Computed values

When a V_P[0] center in SrGeP₂O₈ (space group C2/c) (48-atom supercell) is calculated with HSE06 hybrid DFT, the computed widest gap near the Fermi level is 2.683 eV, the computed gap between filled and empty levels is 2.325 eV, the net spin moment of the cell is 1 μB and the largest spin moment on one atom is 0.794 μB.
We ran HSE06 hybrid DFT on a Bi_Ti center in MgLu₂TiO₆ (magnesium lutetium titanium oxide) (space group P2₁/c) (site fraction 1/4) and found that its computed widest gap near the Fermi level is 2.369 eV, its computed gap between filled and empty levels is 1.229 eV, its net spin moment of the cell is 1 μB and its largest spin moment on one atom is 0.184 μB.
We ran RS-DDH on N substituting for O (site 1 of 3) in Ca2AlTaO6 (space group P21/c) (1 in 24) (remark: doubtful) and found that its computed widest gap near the Fermi level is 3.049 eV.
Experimentally, HgSe (F-43m) has a band gap of 0.0 eV (zero-gap material). We ran DFT-LDA on cinnabar-type mercury selenide (space group P3₂21) and found that its computed widest gap near the Fermi level is 0.798 eV and its computed gap between filled and empty levels is 0.798 eV.
We ran DFT (PBEsol) on Sn substituting for Bi in Gd3Au3Bi4 (space group I-43d) (1 in 16) and found that its computed widest gap near the Fermi level is 0.232 eV and its computed gap between filled and empty levels is 0.000 eV.
When a P_S center in CaCu₂GeS₄ (space group I-42m) (site fraction 1/16) is calculated with HSE06 hybrid DFT, the computed widest gap near the Fermi level is 1.425 eV, the computed gap between filled and empty levels is 0.703 eV, the net spin moment of the cell is 1 μB and the largest spin moment on one atom is 0.226 μB.
When Hg substituting for Al in Ga2AlNP2 (space group I-4m2) (1 in 5) is calculated with HLE17, the computed widest gap near the Fermi level is 0.820 eV and the computed gap between filled and empty levels is 0.000 eV.
When KAg₂AlF₆ (potassium silver aluminum fluoride) (space group R-3) is calculated with HISS, the computed widest gap near the Fermi level is 5.529 eV and the computed gap between filled and empty levels is 5.529 eV.
When InAl₆Sb₇ (indium aluminum antimonide) (space group R3m) is calculated with HSE06 hybrid DFT, the computed widest gap near the Fermi level is 1.435 eV and the computed gap between filled and empty levels is 1.435 eV.
In the lab, MgMoO4 (C2/m) shows an optical gap of 4.97 eV (the energy at which the edge's Urbach tails converge, from 100 to 500 K, by optical absorption, on a single crystal). We ran GW (G0W0@r²SCAN) on Mn substituting for Mo (site 2 of 2) in β-MgMoO4 (space group C2/m) (1 in 4) (remark: doubtful) and found that its computed widest gap near the Fermi level is 2.469 eV.
When a N_O center (site 7 of 9) in YLuO₃ (yttrium lutetium oxide) (space group Cm) (site fraction 1/18) is calculated with r²SCAN+D3(BJ)-ATM, the computed widest gap near the Fermi level is 2.871 eV and the computed gap between filled and empty levels is 1.094 eV.
When cubic perovskite MgTlF₃ is calculated with HLE16, the computed widest gap near the Fermi level is 6.045 eV and the computed gap between filled and empty levels is 6.045 eV.